Calculated properties

At the rSCAN level, Mg3MoN3 in Cmcm (+1.6% biaxial strain in the (001) plane, other dimensions held) shows a D(E) averaged from about 0.4 eV below to about 0.4 eV above E_F of 0.112 states/eV per atom.

At the GGA-PBEsol level, K4Ge4As2SbP in Cm, monoclinic shows a mean atomic volume of 27.4 A^3/atom.

According to GGA-PBEsol, MgK2SiSe4 in I-42m, tetragonal has a formation energy from the elements of -0.87 eV per atom.

According to MACE-MPA-0 (machine-learned potential), MgZn3Se2Te2 in Cmmm, orthorhombic has a mean atomic volume of 22.3 A^3/atom.

At the MS-B86bl level, NaBaAs in P-62m, hexagonal shows an effective mass of electrons of 0.22 m₀.

According to PBEsol+SOC, Sc2MnNi in P4/mmm, tetragonal has a D(E) averaged from about 0.2 eV below to about 0.2 eV above E_F of 1.084 states/eV per atom, a highest spin magnetic moment among all atomic sites of 3.009 μ_B and a largest single-atom μ_orb (magnitude) of 0.017 μ_B.

According to GGA-PBEsol, Na2ScInCl6 in R3, rhombohedral (R3-ordered, unlike-pair fraction 25%) has a density ρ of 2.714 g/cc and an average nearest-neighbor distance ⟨d_NN⟩ of 2.597 angstrom.

At the MACE-MPA-0 (machine-learned potential) level, Cr3Fe3Ga2 in Pmmm, orthorhombic (remark: without LO-TO splitting) shows an ω_max(Γ) of 265 cm-1.

According to WC, cubic perovskite CaSnO3 in Pm-3m has a calculated energy gap of 1.73 eV. In experiments on CaSnO3 (Pnma), the band gap is 4.4 eV (powder, diffuse reflectance).

According to r2SCAN meta-GGA, Rb2LaYO4 in P2/m, monoclinic has a bulk modulus B of 79 GPa.

At the GGA-PBEsol level, BiSbSe3 in Pm, monoclinic shows a calculated energy gap of 0.30 eV.

According to MACE-MPA-0+D3(BJ) (machine-learned potential), ScSeCl in Pmmn, orthorhombic has a mean atomic volume of 24.2 A^3/atom.

According to GGA-PBEsol, Tl2SnF6 in Fm-3m, cubic has a formation energy from the elements of -2.20 eV per atom.

At the GGA-PBEsol level, Lu4FeZn3 in P4/mmm, tetragonal (fixed Sc4FeZn3 cell) shows a C33 of 155.9 GPa, a C44 of 71.42 GPa, a Hill-averaged Poisson ratio of 0.331, a polycrystalline P-wave velocity of 4.096 km/s, a shear sound speed (polycrystalline) of 2.059 km/s and a Debye temperature from elastic constants of 267.0 K.

At the EAM (force field) level, Ni2AgCu5 in Pmm2, orthorhombic shows a mean atomic volume of 12.5 A^3/atom.

According to optB88-vdW, Mn5Pt in P-62m, hexagonal (fixed Mn5Ni cell) has a D(E) averaged from about 0.2 eV below to about 0.2 eV above E_F of 1.190 states/eV per atom.

At the DFT-LDA level, YLuBi2 in P4/mmm, tetragonal shows a lowest zone-center optical phonon frequency (negative if imaginary) of 46.00 cm-1.

According to HSE06+D3(BJ), C10H16N2O3S4 in C2/c, monoclinic has a lowest zone-center optical phonon frequency (negative if imaginary) of 22.85 cm-1.

According to GGA-PBEsol, Nb4Mn3Fe in Pmmm, orthorhombic has a lattice constant a of 3.032 angstrom, a b of 4.278 angstrom, a lattice parameter c of 8.532 angstrom, a density ρ of 8.888 g/cc, an average nearest-neighbor distance ⟨d_NN⟩ of 2.612 angstrom and a minimum first-shell coordination distance d_min of Mn of 2.608 angstrom.

According to r2SCAN+D3(BJ), GaAlSe3 in Cmc21 (+1.2% biaxial strain in the (010) plane) has a mean atomic volume of 23.1 A^3/atom.

At the r2SCAN meta-GGA level, KUF6 in R-3, rhombohedral (remark: doubtful) shows a C44 of 5.57 GPa, a Hill-averaged Poisson ratio of 0.267, a polycrystalline P-wave velocity of 2.502 km/s, a shear sound speed (polycrystalline) of 1.412 km/s and a Debye temperature from elastic constants of 185.7 K.

At the SOGGA level, Sr2HfPtO6 in C2/m, monoclinic (remark: doubtful) shows a harmonic mean of the directional hole effective masses of 2.788 m₀.

At the r2SCAN meta-GGA level, CrV2WN4 in P3m1, trigonal (P3m1-ordered, unlike-pair fraction 9%) shows a density ρ of 9.168 g/cc and an average nearest-neighbor distance ⟨d_NN⟩ of 2.072 angstrom.

At the HSE12 level, CH3Cl in Cmc21, orthorhombic (remark: doubtful) shows a harmonic mean of the directional hole effective masses of 2.146 m₀.

At the r2SCAN meta-GGA level, Ag2Sb2SeS5 in Cm shows a minimum first-shell coordination distance d_min of Ag of 2.562 angstrom and a first-shell Ag bond distance (max.) of 2.745 angstrom.

According to HSE12s, Y3Sc3P2As3Sb in Cm has a mean atomic volume of 22.8 A^3/atom.

According to PBEsol+SOC, ScRuC2 in P4/nmm, tetragonal (fixed ScFeC2 cell) has a D(E) averaged from about 0.2 eV below to about 0.2 eV above E_F of 0.464 states/eV per atom.

According to r2SCAN meta-GGA, La3Pt3InGaSn in Pm, monoclinic has a lattice constant a of 7.544 angstrom, a b of 4.190 angstrom, a lattice parameter c of 7.592 angstrom, a density ρ of 10.39 g/cc, an average nearest-neighbor distance ⟨d_NN⟩ of 2.887 angstrom and a cell angle beta (conventional cell) of 119.6 °.

At the PET-OMat-S (machine-learned potential) level, Fe13Ni in Amm2, orthorhombic shows a bulk modulus B of 152 GPa.

According to GGA-PBEsol, PtFe4Ni3 in C2, monoclinic has a calculated energy gap of 0.00 eV.

At the r2SCAN meta-GGA level, chalcopyrite CdSnAs2 in I-42d shows a formation energy from the elements of -0.21 eV per atom. Measurements on CdSnAs2 (I-42d) find a formation enthalpy of -60.7 kJ/mol.

At the DFT-LDA level, TiSn2NbTe8 in P3m1, trigonal shows a D(E) averaged from about 0.4 eV below to about 0.4 eV above E_F of 0.595 states/eV per atom.